Computed values

## Nb2O2IBr3 in P1, No. 1, +1% uniaxial strain along [010]
HSE06+D3(BJ) results
calculated smallest direct gap: 1.957 eV
energy relative to the unstrained cell: 0.752 meV/atom
uniaxial stress, positive in tension: 1.055 GPa

## AlGe2Sb in I-42d, No. 122, +1.6% biaxial strain in the (001) plane
QSGW results
calculated smallest direct gap: 0.727 eV

## Mg3Y2O6 in R3m
DSH results
calculated smallest direct gap: 5.252 eV

## ordered InP0.4Sb0.6 in I-4m2, No. 119
HSEsol results
calculated smallest direct gap: 0.384 eV
hole mass (harmonic mean over directions): 0.077 m_e

## rhombohedral Ca3SiO5, -1.2% biaxial strain in the (10-10) plane
DD-RSH-CAM results
calculated smallest direct gap: 6.714 eV

## CuAu-ordered InCuS2, +1% biaxial strain in the (001) plane
DFT (LDA) results
remark: doubtful: the gap is so narrow that the bands may be crossed or inverted
calculated smallest direct gap: 0.115 eV
observed: unstrained InCuS2 (chalcopyrite, I-42d): band gap 1.53 eV (single crystal, 300 K, spectroscopic ellipsometry)

## ordered WS0.25Te1.75 in P3m1, No. 156
rVV10 results
remark: doubtful: the gap is so narrow that the bands may be crossed or inverted
calculated smallest direct gap: 0.129 eV

## AlInSc2N4 in P4mm, No. 99, +0.75% biaxial strain in the (001) plane
TPSSh results
calculated smallest direct gap: 1.148 eV

## MgCdS2 in P-4m2
vdW-DF-cx results
calculated smallest direct gap: 1.900 eV

## tetradymite-type Bi2Te2Se, +1.8% shear strain between [11-20] and [1-100]
evGW0@r2SCAN results
calculated smallest direct gap: 0.662 eV
observed: unstrained Bi2Te2Se (tetradymite, rhombohedral, R-3m): band gap 0.26 eV (powder, 300 K, diffuse reflectance FT-IR)

## β-SnTe, -1.5% uniaxial strain along [001]
HISS results
calculated smallest direct gap: 0.284 eV
observed: unstrained SnTe (NaCl type, Fm-3m): band gap 0.18 eV (at L)

## Rh2SrP2 in P3221, No. 154
PBE0-1/3 results
calculated smallest direct gap: 1.448 eV